According to rigid-ion Morse (force field), BaAl2O4 in P6322 (remark: without LO-TO splitting) has a maximum zone-center phonon frequency (no LO-TO splitting) of 909 1/cm.
According to MACE-MPA-0 (machine-learned potential), tetragonal Zn₅Ag in P4/mmm (remark: without LO-TO splitting) has a maximum zone-center phonon frequency (no LO-TO splitting) of 138 1/cm.
According to PBEsol, orthorhombic Pb₃GeS₄ in Amm2 (remark: without LO-TO splitting) has a maximum zone-center phonon frequency (no LO-TO splitting) of 297 1/cm.
According to PET-OMat-S (machine-learned potential), rhombohedral ordered InP₀.₂Sb₀.₈ in R3m (remark: without LO-TO splitting) has a maximum zone-center phonon frequency (no LO-TO splitting) of 281 1/cm.
At the PBEsol level, Ti6Al3C2N in Cm (+2.4% biaxial strain in the (010) plane, other dimensions held) (remark: without LO-TO splitting) shows a maximum zone-center phonon frequency (no LO-TO splitting) of 681 1/cm.
At the AM05 level, tetragonal KMg₄As₃ in P4/mmm (remark: without LO-TO splitting) shows a maximum zone-center phonon frequency (no LO-TO splitting) of 313 1/cm.
At the r2SCAN level, 15R-zinc(II) sulfide in R3m (-0.8% biaxial strain in the (0001) plane) (remark: without LO-TO splitting) shows a maximum zone-center phonon frequency (no LO-TO splitting) of 344 1/cm. Measurements on unstrained ZnS (F-43m) find a highest zone-centre phonon of 277 cm⁻¹ (Raman scattering at room temperature).
At the MACE-MPA-0+D3(BJ) (machine-learned potential) level, Mg2Al2S3Te2 in P-3m1 (-0.8% biaxial strain in the (0001) plane) (remark: without LO-TO splitting) shows a maximum zone-center phonon frequency (no LO-TO splitting) of 552 1/cm.
At the PBEsol level, Mn2OsSn in F-43m (on the lattice of Mn2FeSn) (remark: doubtful; without LO-TO splitting) shows a maximum zone-center phonon frequency (no LO-TO splitting) of 278 1/cm.
According to PBEsol, tetragonal MnPtO₄ in I4₁md (remark: not the ground state; without LO-TO splitting) has a maximum zone-center phonon frequency (no LO-TO splitting) of 769 1/cm.
At the LDA level, monoclinic Ge₇C in Cm (remark: without LO-TO splitting) shows a maximum zone-center phonon frequency (no LO-TO splitting) of 632 1/cm.
At the HSE06 level, tetragonal HfPdZn₂ in P4/mmm (remark: without LO-TO splitting) shows a maximum zone-center phonon frequency (no LO-TO splitting) of 193 1/cm.
At the r2SCAN level, rhombohedral Hg₆ZnS₂Se₅ in R3m (remark: without LO-TO splitting) shows a maximum zone-center phonon frequency (no LO-TO splitting) of 259 1/cm.
At the PET-OMAD-S (machine-learned potential) level, SrMgAu2Ge2 in P-3m1 (remark: without LO-TO splitting) shows a maximum zone-center phonon frequency (no LO-TO splitting) of 218 1/cm.
At the PET-OMAD-S (machine-learned potential) level, HgF2 in Fm-3m (remark: without LO-TO splitting) shows a maximum zone-center phonon frequency (no LO-TO splitting) of 230 1/cm.
At the r2SCAN level, tetragonal CaRu₂GeAs in I4mm (+1% biaxial strain in the (100) plane) (remark: without LO-TO splitting) shows a maximum zone-center phonon frequency (no LO-TO splitting) of 282 1/cm.
At the LDA level, rock-salt scandium mononitride in Fm3̄m (+3% uniaxial strain along [111]) (remark: without LO-TO splitting) shows a maximum zone-center phonon frequency (no LO-TO splitting) of 307 1/cm. In experiments on ScN (Fm-3m), the highest zone-centre phonon is 340.7 cm⁻¹ (film, spectroscopic ellipsometry).
At the MACE-MPA-0 (machine-learned potential) level, orthorhombic V₃Cr in Immm (remark: without LO-TO splitting) shows a maximum zone-center phonon frequency (no LO-TO splitting) of 303 1/cm.
According to rVV10, trigonal Sn₃SeS₅ in P3m1 (-0.75% biaxial strain in the (0001) plane) (remark: without LO-TO splitting) has a maximum zone-center phonon frequency (no LO-TO splitting) of 329 1/cm.
At the PBEsol level, rhombohedral Lu₂C₃N₆ in R32 (+2.25% biaxial strain in the (10-10) plane, other dimensions held) (remark: without LO-TO splitting) shows a maximum zone-center phonon frequency (no LO-TO splitting) of 2022 1/cm. When unstrained Lu2C3N6 (R-3c) is measured, the highest zone-centre phonon is 2080 cm⁻¹ (infrared).
According to HISS+SOC, WAl3 in Pm-3m (remark: without LO-TO splitting) has a maximum zone-center phonon frequency (no LO-TO splitting) of 361 1/cm.
At the r²SCAN+D3(BJ) level, trigonal Mg₂Al₂Se₃Te₂ in P3̄m1 (remark: without LO-TO splitting) shows a maximum zone-center phonon frequency (no LO-TO splitting) of 477 1/cm.
At the PBEsol level, monoclinic CuHg₂GaTe₃S in Cm (+3.6% biaxial strain in the (001) plane) (remark: without LO-TO splitting) shows a maximum zone-center phonon frequency (no LO-TO splitting) of 274 1/cm.
At the PBEsol level, rhombohedral strontium zincate in R3̄m (at 12 GPa) (remark: without LO-TO splitting) shows a maximum zone-center phonon frequency (no LO-TO splitting) of 833 1/cm.